Simulation summary

With r²SCAN, we obtain for O3SrTi [P63/mmc] (uniaxial strain ε = +1% along [1-100]) a hole eff. mass (directional harmonic avg.) of 1.591 m_0, a ΔE vs. the undeformed cell of 0.711 meV/atom and a uniaxial tensile stress (negative in compression) of 1.933 GPa. Calculations on CO8Si3 [C2/m] with revTPSS yield a hole eff. mass (directional harmonic avg.) of 1.441 m_0. With optB88-vdW, we obtain for NbO5Sb [Cc] a hole eff. mass (directional harmonic avg.) of 3.479 m_0. Calculations on BaNi2O8P2 [R-3] with TPSS yield a hole eff. mass (directional harmonic avg.) of 5.241 m_0 and a highest spin magnetic moment among all atomic sites of 1.618 Bohr magnetons. In experiments on it, the ordered moment is 2 μB (for Ni, 4.2 K, neutron diffraction). With GGA-PBEsol, we obtain for MnO [R-3m] (uniaxial strain ε = -2% along [11-20]) a hole eff. mass (directional harmonic avg.) of 0.706 m_0, a highest spin magnetic moment among all atomic sites of 4.261 Bohr magnetons, a ΔE vs. the undeformed cell of 2.357 meV/atom and a uniaxial tensile stress (negative in compression) of -3.537 GPa. When unstrained MnO (NaCl type, rhombohedrally distorted, R-3m) is measured, the ordered moment is 4.7 μB (for Mn). Calculations on ordered Si0.5Ge0.5 [Cm] (shear strain of +1.5% between the [010] and [001] directions) with GGA-PBEsol yield a hole eff. mass (directional harmonic avg.) of 0.136 m_0. With RPBE, we obtain for GaBiAl2O6 [Pm] a hole eff. mass (directional harmonic avg.) of 2.610 m_0. Calculations on AgBiI4 [Imma] (shear strain of +4.5% between the [100] and [001] directions) with vdW-DF (remark: doubtful) yield a hole eff. mass (directional harmonic avg.) of 1.316 m_0. With r²SCAN, we obtain for BiCs2SbTe4 [C2/m] (remark: doubtful) a hole eff. mass (directional harmonic avg.) of 0.790 m_0. With GGA-PBEsol, we obtain for ordered Mg0.5Zn0.5SiN2 [Pc] a hole eff. mass (directional harmonic avg.) of 1.133 m_0. Calculations on MgCd3S2Se2 [Cm] (-3% biaxial strain in the (001) plane, other dimensions held) with GGA-PBEsol yield a hole eff. mass (directional harmonic avg.) of 0.275 m_0, a ΔE vs. the undeformed cell of 19.86 meV/atom and a mean in-plane stress σ∥ (positive = tensile) of -4.096 GPa. Calculations on ordered In0.25Ga0.75P [R3m] (ε_biax = +1.6% in the (11-20) plane) with r2SCAN+rVV10 yield a hole eff. mass (directional harmonic avg.) of 0.257 m_0. Calculations on AsBaCdF [P4/nmm] (+3% strain along [001], no Poisson relaxation) with LDA yield a hole eff. mass (directional harmonic avg.) of 0.319 m_0. With GGA-PBEsol, we obtain for ordered In0.125Al0.875N [Cm] (using the GaAl7N8 cell parameters) a hole eff. mass (directional harmonic avg.) of 1.001 m_0. With LDA, we obtain for cubic PbTiO3 [Pm-3m] a hole eff. mass (directional harmonic avg.) of 0.422 m_0. Calculations on Se2SnZn [P3m1] with GGA-PBEsol yield a hole eff. mass (directional harmonic avg.) of 0.367 m_0.